Calculated properties

| Formula | Space group | System | observed | Method | Remark | Result |
|---|---|---|---|---|---|---|
| In4PAs2Sb | Aem2 | - | - | GFN1-xTB (tight binding) | - | volume 29.1 Å³/atom |
| W4TaSi7 | Amm2, No. 38 | at 4 GPa | - | r2SCAN | - | volume 13.9 Å³/atom |
| rock-salt TiN | Fm-3m | - | volume = 9.49 Å³/atom (diffraction) | PBEsol | - | volume 9.3 Å³/atom |
| TaMnRhAl | F-43m, No. 216 | - | - | GW (G0W0 from LDA) | - | computed band gap 0.23 eV |
| Cu3PdN | Pm-3m, No. 221 | - | - | PBE | - | density of states within about 0.2 eV of the Fermi level 0.106 states/eV per atom; shear modulus (Hill average) 61.77 GPa; Young's modulus (Hill average) 165.2 GPa; elastic constant C11 276.8 GPa; elastic constant C12 114.5 GPa; elastic constant C44 51.43 GPa |
| In2GaAlO6 | R3, No. 146 | +2.4% uniaxial strain along [1-100] | - | MACE-MPA-0 (machine-learned potential) | - | volume 11.1 Å³/atom |
| sodium oxide | Fm-3m, No. 225 | +2.4% biaxial strain in the (110) plane | - | PBEsol | without LO-TO splitting | top optical phonon 282 cm-1 |
| Cu2Zn | I4/mmm, No. 139 | - | - | PBEsol | - | density of states within about 0.2 eV of the Fermi level 0.307 states/eV per atom; mean Fermi velocity 10.08 10⁵ m/s |
| NiAs-type scandium monotelluride | - | +1% biaxial strain in the (0001) plane | - | PET-OMat-S (machine-learned potential) | - | volume 26.2 Å³/atom |
| B3N2Sb | P63/mmc, No. 194 | - | - | rVV10 | doubtful | lattice constant c 20.15 Å |
| Ga3As2Sb | Imm2, No. 44 | - | - | PET-OMAD-S (machine-learned potential) | - | shear modulus (Hill average) 36.09 GPa; Young's modulus (Hill average) 89.80 GPa; Poisson's ratio (Hill average) 0.244; Vickers hardness (empirical estimate) 5.449 GPa; longitudinal speed of sound in a polycrystal 4.431 km/s; transverse speed of sound in a polycrystal 2.578 km/s |
| SnSi2O6 | C2 | +2.4% biaxial strain in the (100) plane, other dimensions held | - | revPBE+D3(BJ) | - | mean electron mass 0.61 m_e |
| ZrGe3Si2N8 | C2, No. 5 | - | - | HSE06@PBE | - | computed band gap 3.08 eV |
| PbSi5C2Ge4 | Cm, No. 8 | - | - | GFN1-xTB (tight binding) | - | volume 19.6 Å³/atom |
| wurtzite indium nitride | - | -0.75% biaxial strain in the (0001) plane | unstrained InN (P63mc): volume = 15.39 Å³/atom (diffraction) | GFN1-xTB (tight binding) | - | volume 17.3 Å³/atom |
| CsKCl2 | R-3m, No. 166 | at 2 GPa | - | PBEsol | - | change in volume -9.220 % |
| A-lanthanum oxide | - | +1% biaxial strain in the (0001) plane | La2O3 (C-form, Ia-3): optical gap = 5.6 eV (film, onset of strong absorption, UV absorption edge) | revPBE | - | computed smallest direct gap 4.053 eV |
| lanthanum hexaboride | Pm-3m, No. 221 | - | volume = 10.26 Å³/atom (diffraction) | PET-MAD-S 1.6 (machine-learned potential) | - | volume 10.4 Å³/atom |
| NiFe | Pm-3m | - | NiFe (alloy, Fm-3m): saturation moment per atom = 1.64 μB (magnetic induction) | LDA | - | net moment 1.64 μB/atom |
| sulvanite-type copper tantalum selenide | P-43m, No. 215 | +0.8% uniaxial strain along [111] | - | r²SCAN+D3(BJ) | - | static permittivity 7.1 |
| InGaAlSb3 | Cm, No. 8 | started as Cm (form 2) | - | PBEsol | - | shortest distance from Ga to another atom 2.646 Å |
| In2PSb | P3m1, No. 156 | - | - | PBEsol | - | lattice constant a 4.355 Å; lattice constant c 7.199 Å; density 5.369 g/cm³; mean distance to the nearest neighbour 2.615 Å; shortest distance from In to its first shell of neighbours 2.548 Å; longest distance from In to its first shell of neighbours 2.813 Å |
| In2Ga2Al3P7 | I-4m2, No. 119 | -2% uniaxial strain along [001] | - | SevenNet-l3i5 (machine-learned potential) | - | energy relative to the unstrained cell 1.978 meV/atom; uniaxial stress, positive in tension -1.379 GPa |
| SnMoSe4 | - | nanosheet, +0.8% uniaxial strain in its plane, at right angles to a shortest lattice vector | - | RPBE | - | density of states within about 0.2 eV of the Fermi level 0.331 states/eV per atom |
| Ti2MoVSi4 | Pmm2 | - | - | PET-OMat-S (machine-learned potential) | - | bulk modulus 155 GPa |
| WMo3S8 | P-6m2, No. 187 | -0.75% uniaxial strain along [11-20] | - | LDA | - | hole mass (harmonic mean over directions) 0.736 m_e |
| Ba2PbZr3O9 | P4/mmm | at 7.5 GPa | - | PBEsol | - | change in volume -4.063 % |
| In2Ga2N3As | P3m1, No. 156 | at 3 GPa | - | r²SCAN+D3(BJ) | - | change in volume -3.909 % |
| YScInN3 | I4mm, No. 107 | - | - | PBEsol | - | volume 12.9 Å³/atom |
| VTaO4 | R-3m, No. 166 | - | - | CHGNet 0.3.0 (machine-learned potential) | - | volume 10.2 Å³/atom |
| Ge3Si3N8 | P-6, No. 174 | - | - | LAK | - | computed band gap 3.79 eV |
| ZnGa2Se4 | Aem2 | - | ZnGa2Se4 (phase not stated): band gap = 2.2 eV (298 K, approximate value) | GLLB-SC | - | computed band gap 2.25 eV |